{"formula": "HgGaTe2", "sg": "P-6m2, No. 187", "xc": "PBE+D3(BJ)", "energy of formation [eV per atom]": -0.02}
{"formula": "HfNbN2", "sg": "Pmmn, No. 59", "xc": "PET-OMat-S (machine-learned potential)", "energy of formation [eV per atom]": -1.43}
{"formula": "Sr2CdGeO5", "sg": "Pmm2, No. 25", "xc": "GGA-PBE", "energy of formation [eV per atom]": -1.86}
{"formula": "RuTaO4", "sg": "Cmmm", "xc": "GGA-PBE", "energy of formation [eV per atom]": -1.91}
{"formula": "W4GeC3", "sg": "P-43m, No. 215", "xc": "GGA-PBEsol", "energy of formation [eV per atom]": 0.55}
{"formula": "Ta3Nb5N8", "sg": "P3m1", "xc": "GGA-PBEsol", "energy of formation [eV per atom]": -1.37}
{"formula": "Hf3TiN4", "sg": "Pm-3m, No. 221", "xc": "LDA", "remark": "doubtful: it includes the strain energy of another functional's geometry", "energy of formation [eV per atom]": -2.38}
{"formula": "LaLuAl2O6", "sg": "R32, No. 155", "xc": "SevenNet-l3i5+D3(BJ) (machine-learned potential)", "energy of formation [eV per atom]": -3.40}
{"formula": "Zr7Co6", "sg": "R-3m, No. 166", "xc": "MACE-MPA-0 (machine-learned potential)", "energy of formation [eV per atom]": -0.22}
{"formula": "YSc2AlN4", "sg": "I-4m2, No. 119", "xc": "PET-OMAD-S (machine-learned potential)", "energy of formation [eV per atom]": -1.66}
{"formula": "YTaO4", "sg": "P-4m2, No. 115", "expt.": "YTaO4 (M' monoclinic, P2/c): formation enthalpy -2067 kJ/mol (powder, 298 K, oxide melt solution calorimetry with literature oxide enthalpies)", "xc": "GGA-PBE", "energy of formation [eV per atom]": -3.07}
{"formula": "BaCdF4", "sg": "R-3m, No. 166", "xc": "rev-vdW-DF2", "remark": "doubtful: it includes the strain energy of another functional's geometry", "energy of formation [eV per atom]": -3.07}
{"formula": "ScSb3SeTe5", "sg": "Cm", "xc": "PBE+D3(BJ)", "energy of formation [eV per atom]": -0.36}
{"formula": "L12 Fe3Pt", "sg": "Pm-3m", "xc": "GGA-PBE", "energy of formation [eV per atom]": -0.07}
{"formula": "HfSi3O8", "sg": "P3m1, No. 156", "xc": "GGA-PBE", "remark": "doubtful: it includes the strain energy of another functional's geometry", "energy of formation [eV per atom]": -2.89}
{"formula": "LiF2H", "sg": "R-3m, No. 166", "expt.": "formation enthalpy -225.22 kcal/mol (298 K)", "xc": "GGA-PBE", "energy of formation [eV per atom]": -2.33}